Calculated properties

With HSE, we obtain for rhombohedral ZrScP2 (R-3m, No. 166) (remark: doubtful: it includes the strain energy of another functional's geometry) a ΔHf of -1.6 eV/atom.
Calculations on orthorhombic In2Pd3Au (Amm2, No. 38) with r²SCAN+SOC yield a ΔHf of -0.5 eV/atom.
With optB86b-vdW, we obtain for tetragonal FeSr2O2Cl2 (I4/mmm, No. 139) (remark: doubtful: it includes the strain energy of another functional's geometry) a ΔHf of -2.4 eV/atom.
Calculations on trigonal Ga2Zr4CN (P-3m1, No. 164) with SCAN+rVV10 (remark: doubtful: it includes the strain energy of another functional's geometry) yield a ΔHf of -1.1 eV/atom.
With RPA@r²SCAN, we obtain for V2H (C2/m) a ΔHf of -0.1 eV/atom.
With vdW-DF-cx, we obtain for rhombohedral GaIn3Cd2O8 (R-3m, No. 166) (remark: doubtful: it includes the strain energy of another functional's geometry) a ΔHf of -1.6 eV/atom.
Calculations on Ca2Nb2O7 (Cmc21) with HSE yield a ΔHf of -3.0 eV/atom. In the lab, Ca2Nb2O7 (P21) shows a formation enthalpy of -3346 kJ/mol (298.15 K).
Calculations on tetragonal Al2AgTa (P4/mmm, No. 123) with r²SCAN yield a ΔHf of -0.2 eV/atom.
Calculations on cubic RuWTa2 (Fm-3m, No. 225) with mBEEF yield a ΔHf of -0.3 eV/atom.
With GGA-PBEsol, we obtain for wurtzite mercury telluride a ΔHf of -0.1 eV/atom. As measured, HgTe (F-43m) has a formation enthalpy of -7.6 kcal/mol (298 K).
With DFT-LDA, we obtain for hexagonal SnInTi6 (P-6m2, No. 187) a ΔHf of -0.3 eV/atom.
Calculations on monoclinic Ga3InTeSe2S (Cm, No. 8) with rVV10 yield a ΔHf of -0.5 eV/atom.
With r²SCAN, we obtain for trigonal SnInSb (P3m1, No. 156) a ΔHf of 0.0 eV/atom.
With GGA-PBEsol, we obtain for hexagonal Mn3N (P-6m2, No. 187) a ΔHf of -0.4 eV/atom. When Mn3N (phase not stated) is measured, the formation enthalpy is -31.2 kcal/mol (298 K).
Calculations on Sn5SSe4 (I4/mmm) with GGA-PBEsol yield a ΔHf of -0.5 eV/atom.
With r²SCAN, we obtain for tetragonal calcium trisulfide (P-42_1m, No. 113) a ΔHf of -1.1 eV/atom.